We ran GFN1-xTB (tight binding) on GaAl$_4$As$_5$ (I$\bar{4}$) and found that its V/N is 22.1 Å3/atom.
When PtAl7 (P2/m) is calculated with MACE-MPA-0 (machine-learned potential), the bulk modulus is 97 GPa.
We ran r²SCAN on Al$_5$C$_3$N (P6$_3$mc) (biaxially strained by -1.5% in the (10$\bar{1}$0) plane) and found that its lowest zone-center optical phonon frequency (negative if imaginary) is 85.29 cm⁻¹, its average electronic part of the relative permittivity is 6.427 and its isotropically averaged refractive index n(λ → ∞) is 2.535.
When Heusler ZrNi$_2$Sn is calculated with r²SCAN, the density is 8.845 g/cc, the mean nearest-neighbour distance is 2.712 Å, the lattice parameter along the a axis is 6.264 Å and the mean Zr-site bond distance (CN = 8) is 2.712 Å. In the lab, it shows a density of 8.82 g/cm³ (MnCu2Al type (Heusler), X-ray density, X-ray powder diffraction) and a = 6.266 Å (diffraction).